Simulation summary

We ran PBE on transjordanite (Ni₂P) and found that its electronic density of states near the Fermi level (within about 0.4 eV) is 0.558 states/eV per atom.
We ran HSE06@PBE on ZnWO4 (P2/c) and found that its computed minimum direct band gap is 4.700 eV.
We ran LDA on the (11-20) surface of Ga3PAsSb (P3m1) (4.1 Å film) and found that its E_vac − E_CBM is 3.83 eV.
When Va_Al⁰ in LiAg₂Al (Fm3̄m, no. 225) (32-atom cell) is calculated with PBE (remark: doubtful), the electronic density of states near the Fermi level (within about 0.4 eV) is 0.281 states/eV per atom.
When FeNi₂O₄ (Fd3̄m, no. 227) is calculated with PBEsol (remark: doubtful), the cell parameter a is 8.010 angstrom, the theoretical density is 6.131 g/cm3, the mean nearest-neighbour distance is 1.848 angstrom and the mean separation ⟨d⟩ between nickel and its 6 closest neighbors is 1.965 angstrom.
When TiHfCN (R3m, no. 160) is calculated with PBEsol, the electronic density of states near the Fermi level (within about 0.4 eV) is 0.289 states/eV per atom.
We ran PBEsol on a (010)-oriented Cd₂SnO₄ surface (Pbam, no. 55) (14.9 Å film) and found that its surface energy is 0.96 J m⁻².
When Sn_In (site 2 of 2) in ordered In₀.₂₅Ga₀.₇₅Se (P3m1, no. 156) (1 in 6) is calculated with LDA (remark: doubtful), the cell spin magnetic moment is 0.234 μ_B and the maximum spin magnetic moment on a single atom is 0.063 μ_B.
When Va_Zn⁰ in MgZnSSe (P3m1, no. 156) (36-atom cell) is calculated with HSE06 (remark: doubtful), the cell spin magnetic moment is 2 μ_B and the maximum spin magnetic moment on a single atom is 0.236 μ_B.
We ran r²SCAN on ordered W₀.₂₅Mo₀.₇₅ (C2/m, no. 12) and found that its V/N is 15.8 A^3/atom.
When AlGaPAs (I212121) is calculated with PBE, the theoretical density is 3.788 g/cm3, the mean nearest-neighbour distance is 2.417 angstrom, the cell parameter a is 5.619 angstrom, the unit cell dimension b is 5.619 angstrom, the length of lattice vector c is 11.25 angstrom and the mean separation ⟨d⟩ between aluminum and its 4 closest neighbors is 2.430 angstrom.
We ran RPBE on a 2D sheet of Mo₃S₄Se₂ and found that its IP is 5.54 eV.
When As_Pb (6-fold site) in shandite-type Rh₃Pb₂Se₂ (1 in 8) is calculated with PBEsol, the electronic density of states near the Fermi level (within about 0.4 eV) is 0.511 states/eV per atom.
We ran PBE on a (0001)-oriented hexagonal LaCl₃ surface (8.7 Å film) and found that its computed minimum direct band gap is 3.667 eV. Experimentally, bulk LaCl3 (P63/m) has a band gap of 7.0 eV.
When the (110) surface of NbPt2 (Immm) (9.1 Å film) is calculated with r²SCAN, the work function is 4.79 eV.
When a sheet of 2H-LaBr2 (P63/mmc) (2 layers) is calculated with PBE+D3, the computed bandgap is 0.00 eV.
When Va_Sc⁰ (site 3 of 3) in Y₂Sc₃InN₆ (Pm, no. 6) (36-atom cell) is calculated with r²SCAN (remark: doubtful: the moment doesn't fit the electron count, so bands are partly filled on this k-mesh), the cell spin magnetic moment is 1.96 μ_B and the maximum spin magnetic moment on a single atom is 0.229 μ_B.
We ran LDA on the (110) surface of clausthalite (PbSe) (17.4 Å film) and found that its E_vac − E_CBM is 4.25 eV. When PbSe (Fm-3m) is measured, the electron affinity is 4.2 eV.
We ran PBEsol on Ga₄P₃N (P4̄3m, no. 215) (remark: doubtful) and found that its electronic density of states near the Fermi level (within about 0.4 eV) is 0.043 states/eV per atom.
When Sc substituting for Hf in D023 HfAl3 (I4/mmm) (1 in 10) is calculated with r2SCAN+SOC, the electronic density of states near the Fermi level (within about 0.4 eV) is 0.260 states/eV per atom.
When a 2D sheet of GeCr₂SiTe₆ (R3, no. 146) (1 layer) is calculated with PBE+D3(BJ), the IP is 4.82 eV.
When O_N in Ge₂SiN₄ (I4̄2d, no. 122) (1 in 16) is calculated with PBE, the cell parameter a is 6.871 angstrom, the length of lattice vector c is 6.616 angstrom, the average nearest-neighbor distance at the 3-coordinate dopant site is 1.961 angstrom and the ΔV_atom/V_atom is 1.807 %.
When La_Mg in MgCd₂ZnO₄ (P3m1, no. 156) (1 in 4) is calculated with PBEsol, the cell parameter a is 3.459 angstrom, the length of lattice vector c is 11.26 angstrom, the average nearest-neighbor distance at the 4-coordinate dopant site is 2.261 angstrom and the ΔV_atom/V_atom is 4.305 %.
We ran HSE06 on HgAs₂O₆ (P3̄1m, no. 162) and found that its computed bandgap is 2.18 eV.